Boltzmann equation in r²SCAN+rVV10 run on PdZrSe2S2 (P-3m1), temperature: 300 finished: mean lattice thermal conductivity at 300 K by the Boltzmann equation in r2SCAN = 19.21 W/(m K)
PBE+D3 run on BaRhN (P4/mmm) finished: density = 6.71 g/cm³, states at Fermi level = 0.33 per eV per atom
r²SCAN+rVV10 run on weberite-type Na2Te2O7 finished: volume = 12.3 Å³ per atom
r2SCAN meta-GGA run on CsSbSe2 (R-3m) finished: volume = 32.9 Å³ per atom; vs experiment: CsSbSe2 (P21/c): volume = 35.65 Å³/atom (diffraction)
rev-vdW-DF2 run on InTeI (P21/c) finished: density = 5.25 g/cm³, energy above competing phases = -27 meV/atom; vs experiment: density = 5.07 g/cm³ (monoclinic, experimental density, not X-ray)
r2SCAN meta-GGA run on ordered TlBiTe0.5Se1.5 (R3m) finished: electronic permittivity = 17.20, lowest optical vibration at Γ = 26 cm⁻¹, highest vibration at Γ, with the longitudinal shift = 157 cm⁻¹
optB86b-vdW run on HgBr2 (Cmc21) finished: density = 6.26 g/cm³, energy above competing phases = -104 meV/atom; vs experiment: density = 6.109 g/cm³ (rhombic, 298 K)
r2SCAN meta-GGA run on PtAs2 (Pa-3) finished: volume = 18.1 Å³ per atom; vs experiment: volume = 17.70 Å³/atom (diffraction)
HSE06 hybrid DFT run on HgZnAsO4 (P-1) finished: calculated least direct gap = 3.59 eV
r2SCAN meta-GGA run on KNa2MgP (P4/nmm) finished: density = 1.54 g/cm³, energy above competing phases = 39 meV/atom, cohesive energy = 2.07 eV/atom, states at Fermi level = 0.18 per eV per atom
r2SCAN meta-GGA run on PbNb2O6 (C2/c) (remark: without LO-TO splitting) finished: highest zone-center phonon = 886 cm⁻¹
r²SCAN+rVV10 run on Ba2AgS2I2 (I4/mmm) finished: volume = 31.5 Å³ per atom
HSE06+D3 run on alpha-HgS finished: formation energy = -0.25 eV per atom; vs experiment: formation enthalpy = -13.9 kcal/mol (cinnabar (red))
r2SCAN meta-GGA run on IrGe (Pnma) finished: formation energy = -0.34 eV per atom; vs experiment: formation enthalpy = -66.2 kJ/mol (by direct synthesis calorimetry)
r²SCAN+rVV10 run on AgTaSe2 (P63/mmc) finished: density = 8.76 g/cm³, cohesive energy = 4.83 eV/atom, states at Fermi level = 0.204 per eV per atom
DFT (PBE) run on Li2Ba3Ag2Au2 (I4/mmm) finished: formation energy = -0.41 eV per atom